Ba2SrIn2As4 (C2/m); GGA-PBEsol; volume 29.2 A^3/atom
β-gallium telluride, at 4 GPa; r²SCAN+D3(BJ); volume 27.2 A^3/atom; vs experiment: GaTe (C2/m) at ambient pressure: volume 29.94 Å³/atom (diffraction)
LaTiNO2 (#24); r²SCAN; volume 12.3 A^3/atom
CoNiSi2 (#26); GFN1-xTB (tight binding); volume 13.0 A^3/atom